DFT results

intermetallic Mo2Ga in No. 194 by PET-MAD-S 1.6 (machine-learned potential) → frequency of the lowest Γ-point optical mode (negative values denote imaginary frequencies) -94.67 cm-1
Cu3Rh in R-3m by MACE-MPA-0 (machine-learned potential) → frequency of the lowest Γ-point optical mode (negative values denote imaginary frequencies) 77.00 cm-1
BaCa in Pm-3m by DFT (r2SCAN) → frequency of the lowest Γ-point optical mode (negative values denote imaginary frequencies) 124.5 cm-1
intermetallic MnOsSn in No. 194 by SevenNet-0 (machine-learned potential) → frequency of the lowest Γ-point optical mode (negative values denote imaginary frequencies) -79.66 cm-1
indium gallium phosphide InGaP2 in No. 156 by DFT (PBEsol) → frequency of the lowest Γ-point optical mode (negative values denote imaginary frequencies) 58.92 cm-1
cubic perovskite KZnF3 in Pm-3m, -1.6% uniaxial strain along [001] by DFT (r2SCAN) → frequency of the lowest Γ-point optical mode (negative values denote imaginary frequencies) 133.8 cm-1, mean clamped-ion dielectric constant 2.274, n∞ (orientational average) 1.508, double refraction (ne − no) -0.001 [observed: unstrained KZnF3 (Pm-3m): electronic permittivity = 2.17 (single crystal, infrared reflectivity at room temperature), refractive index = 1.53 (at 589 nm)]
2H-WSe2, P = 2 GPa by r²SCAN+D3(BJ) → frequency of the lowest Γ-point optical mode (negative values denote imaginary frequencies) 28.04 cm-1, mean clamped-ion dielectric constant 12.32
zinc-blende InAs in F-43m, -4.5% biaxial strain in the (001) plane, other dimensions held by MACE-MPA-0 (machine-learned potential) → frequency of the lowest Γ-point optical mode (negative values denote imaginary frequencies) 233.6 cm-1
AlGaBN3 in No. 156, P = 10 GPa by DFT (PBEsol) → frequency of the lowest Γ-point optical mode (negative values denote imaginary frequencies) 133.5 cm-1
MgZn4S5 in R3m by SevenNet-0 (machine-learned potential) → frequency of the lowest Γ-point optical mode (negative values denote imaginary frequencies) 46.37 cm-1
lead bismuth niobium oxide Pb2BiNbO6 in No. 123 by SevenNet-l3i5 (machine-learned potential) → frequency of the lowest Γ-point optical mode (negative values denote imaginary frequencies) -256.9 cm-1
HfKPBr2 in No. 187 by DFT (r2SCAN) → frequency of the lowest Γ-point optical mode (negative values denote imaginary frequencies) 57.43 cm-1